{"compound": "IrCoGa2", "space_group": "#123", "method": "PET-OMat-S (machine-learned potential)", "compression modulus [GPa]": 188}
{"compound": "PbClBr", "space_group": "#62", "system": "(110) facet, 3.9 Å thin film", "method": "HSE06", "average nearest-neighbor distance [Å]": 2.691, "height difference between the highest and lowest nuclei in the film [Å]": 3.546, "shortest nearest-neighbor distance [Å]": 2.611}
{"compound": "MgZn7S4Se4", "space_group": "#156", "system": "neutral S vacancy (VS) (site 3 of 4), 48-atom supercell, referenced to the pure elements", "method": "r2SCAN+D3(BJ)", "remark": "doubtful: it includes the strain energy of another functional's geometry", "defect formation energy [eV]": 4.47}
{"compound": "orthorhombic perovskite YInO3", "experiment": "YInO3 (P63cm): band gap 3.8 eV (powder, diffuse reflectance edge)", "method": "HISS", "theoretical bandgap energy [eV]": 5.22}
{"compound": "Mg4La2AuAg", "space_group": "#38", "system": "(110) facet, 6.0 Å thin film", "method": "r²SCAN", "average nearest-neighbor distance [Å]": 2.826, "height difference between the highest and lowest nuclei in the film [Å]": 5.313, "shortest nearest-neighbor distance [Å]": 2.678}
{"compound": "NiRhF6", "space_group": "#148", "system": "neutral F vacancy (VF), supercell size: 32 atoms", "method": "HSE06", "remark": "doubtful", "theoretical widest band gap in the vicinity of the Fermi level [eV]": 1.366}
{"compound": "LaPdP", "space_group": "#194", "system": "(11-20) facet, 4.2 Å thin film", "method": "GGA-PBEsol", "surface energy γ [J m⁻²]": 1.35}
{"compound": "Cu2ZrF8", "space_group": "#97", "system": "(101) facet, 14.1 Å thin film", "method": "r²SCAN", "electron affinity (EA) [eV]": 6.93}